| compound | space group | system | method | remark | bulk modulus [GPa] | experimental value |
|---|---|---|---|---|---|---|
| Fe2Co3Pt3 | Pmmm, No. 47 | - | EAM (force field) | - | 200 | - |
| wurtzite InN | P63mc | - | LDA | - | 144 | bulk modulus = 125 GPa (wurtzite, X-ray diffraction) |
| PbFe2SnO6 | R3 | - | PET-OMat-S (machine-learned potential) | - | 129 | - |
| B2 LuMg | Pm-3m, No. 221 | - | MACE-MPA-0 (machine-learned potential) | - | 47 | - |
| L12 TiPt3 | Pm-3m | - | PBE | - | 236 | - |
| Cd2YCP | P4mm, No. 99 | - | PET-OMAD-S (machine-learned potential) | - | 63 | - |
| Cd2HgZnTe4 | P3m1 | P3m1 order with 30% unlike pairs | SevenNet-l3i5 (machine-learned potential) | - | 36 | - |
| B3P2N | Cmc21, No. 36 | - | PBEsol | - | 204 | - |
| AuAgSn2 | Imm2 | - | PET-OMat-S (machine-learned potential) | - | 64 | - |
| Hf2SSe3 | P3m1, No. 156 | - | rev-vdW-DF2 | - | 39 | - |
| YTe | F-43m | - | PBE | - | 40 | YTe (phase not stated): bulk modulus = 67 GPa |
| WN | P63mc, No. 186 | - | PBE | - | 301 | WN (P-6m2): bulk modulus = 342 GPa (powder, hydrostatic volume compression) |
| L10 NiCu | - | - | PBE | - | 168 | - |
| PbSi4C5 | P3m1 | - | PET-OMAD-S (machine-learned potential) | - | 183 | - |
| TlInV2O6 | R-3, No. 148 | R-3-type order, 100% pairs of dissimilar atoms | PET-OMat-S (machine-learned potential) | - | 7 | - |
| MgScGaSnN4 | Pm, No. 6 | - | r2SCAN | - | 147 | - |
| Ga2AlP3 | Imm2, No. 44 | - | PBE | - | 78 | - |
| Ba3Pb2O7 | I4/mmm, No. 139 | - | MACE-MPA-0+D3(BJ) (machine-learned potential) | - | 89 | - |
| CaB6 | Pm-3m, No. 221 | cell parameters taken from LaB6 | AM05 | - | 153 | unstrained CaB6 (Pm-3m): bulk modulus = 170 GPa (powder, synchrotron XRD in a diamond anvil cell at room temperature) |
| TaGeC2 | P63mc | - | PBE | - | 157 | - |
| rock-salt ThN | Fm-3m, No. 225 | - | rVV10 | - | 173 | bulk modulus = 175 GPa (NaCl-type, synchrotron XRD) |
| wurtzite HgS | - | starting prototype: wurtzite | Stillinger-Weber (force field) | - | 69 | HgS (α (cinnabar), P3121): bulk modulus = 19.4 GPa (298 K) |
| CoNiSn8 | C222, No. 21 | - | MACE-MPA-0 (machine-learned potential) | - | 62 | - |
| HgTe | P3221 | - | r2SCAN | - | 14 | HgTe (cubic ZnS type, F-43m): bulk modulus = 44 GPa (mean cation polyhedral modulus, equals crystal's by symmetry) |
| In4PN3 | P-43m | - | r2SCAN+SOC | - | 114 | - |
| NiCo2Si | Fm-3m, No. 225 | - | PET-OMat-S (machine-learned potential) | doubtful: the cell is unstable against strain in DFT | 221 | - |
| Fe4PtNi3 | Cmmm, No. 65 | - | EAM (force field) | - | 157 | - |
| Al2AsSb | P-4m2, No. 115 | - | PBE+D3 | - | 60 | - |
| B1 PbS | - | - | PET-MAD-S 1.6 (machine-learned potential) | - | 57 | bulk modulus = 62 GPa (cubic, 293 K, polycrystal average from single-crystal data) |
| Ta | Im-3m | - | CHGNet 0.3.0 (machine-learned potential) | - | 195 | bulk modulus = 200 GPa (300 K) |
| hexagonal CdTe | - | - | PBEsol | - | 42 | CdTe (F-43m): bulk modulus = 42.1 GPa |
| ZnSe | P63mc, No. 186 | cell parameters taken from ZnS | Stillinger-Weber (force field) | - | 240 | unstrained ZnSe (F-43m): bulk modulus = 59.5 GPa |